Calculated properties

As1 F5 O1 Rb2 [I4mm], -0.5% (110) biaxial strain / SevenNet-l3i5 (machine-learned potential) / volume per atom: 18.9 A^3/atom
N2 Sn1 Sr1 [I4̄2d] / r2SCAN / volume per atom: 17.1 A^3/atom
Al1 As2 In2 P1 [Cm] / PBEsol / volume per atom: 25.3 A^3/atom
CsTlY2Se4 [P-6m2] / PET-OMAD-S (machine-learned potential) / volume per atom: 29.4 A^3/atom
CsAuZnSe2 [Cmme] / MACE-MPA-0 (machine-learned potential) / volume per atom: 31.4 A^3/atom
Ba2Al4Si3As [P-4m2] / PET-MAD-S 1.6 (machine-learned potential) / volume per atom: 22.1 A^3/atom
InCu2Bi [Pmmn] / r2SCAN / volume per atom: 19.8 A^3/atom
L12 AuCu₃ / MACE-MPA-0 (machine-learned potential) / volume per atom: 13.6 A^3/atom; vs measured: volume 13.08 Å³/atom (diffraction)
Cu4 In1 Lu1 [F4̄3m], +1.2% (001) biaxial strain / r2SCAN / volume per atom: 15.1 A^3/atom
H3 I1 Rb4 [Pm3̄m] / PBEsol / volume per atom: 36.7 A^3/atom
S1 Se3 Te1 Zn5 [Imm2] / Stillinger-Weber (force field) / volume per atom: 23.4 A^3/atom
As1 O1 Y1 Zn1 [R3̄m] / r2SCAN / volume per atom: 17.4 A^3/atom
hexagonal diamond Si [P63/mmc], -0.75% biaxial strain in the (0001) plane / rMS-RPBEl / volume per atom: 20.1 A^3/atom; vs measured: unstrained Si (Fd-3m): volume 20.02 Å³/atom (300 K, diffraction)
Al1 Ga3 P2 Sb2 [P3m1] / HISS / volume per atom: 24.1 A^3/atom
ZrS2Br2 [C2/m] / HSE06+D3 / volume per atom: 27.2 A^3/atom
Cs1 F6 Li1 Sn1 [P312] / LDA / volume per atom: 16.8 A^3/atom
Pb3 S1 Se2 Sn1 Te1 [Pmm2] / PET-OMat-S (machine-learned potential) / volume per atom: 30.5 A^3/atom
chromium tetraboride (CrB₄) [Immm], +0.8% (001) biaxial strain / PET-OMAD-S (machine-learned potential) / volume per atom: 7.4 A^3/atom; vs measured: unstrained CrB4 (Immm): volume 7.45 Å³/atom (diffraction)
Br2 Ca1 H4 O2 [C2/m] / r2SCAN / volume per atom: 19.2 A^3/atom
Ba2 Br1 N2 [C2/c], -0.8% [100] uniaxial strain / HISS / volume per atom: 24.8 A^3/atom
Br1 C1 Cl1 P2 Sr2 [Cm] / r2SCAN / volume per atom: 28.4 A^3/atom
nitrogen (N) [Cmcm], +1.5% [010] uniaxial strain / r2SCAN+D3(BJ) (remark: doubtful: two programs disagree under rev-vdW-DF2) / volume per atom: 19.6 A^3/atom
Ba2 Li1 O3 [Immm] / PBEsol / volume per atom: 16.6 A^3/atom
Hf2 N2 S1 [Immm], -2.4% [010] uniaxial strain / PET-OMat-S (machine-learned potential) / volume per atom: 16.6 A^3/atom
B3 In1 N4 [P4̄3m], -1% (111) biaxial strain / r2SCAN / volume per atom: 8.0 A^3/atom
Al2 B1 C1 Hf4 [P3̄m1] / optB86b-vdW / volume per atom: 17.1 A^3/atom
Co1 Nb1 Ta1 [Fmmm] / SevenNet-l3i5 (machine-learned potential) / volume per atom: 15.7 A^3/atom
In2 N5 Sc2 Y1 [Cm], +1.5% (001) biaxial strain / PBEsol / volume per atom: 12.6 A^3/atom
As1 Ga1 In1 N1 [Pm] / PBEsol / volume per atom: 18.8 A^3/atom
In2 Rh1 [Cmc2₁] / r2SCAN / volume per atom: 22.1 A^3/atom
Hg3ZnSeTe3 [Cm] / Stillinger-Weber (force field) / volume per atom: 30.8 A^3/atom
In1 Ti3 [P4/mmm] / r2SCAN+SOC / volume per atom: 18.1 A^3/atom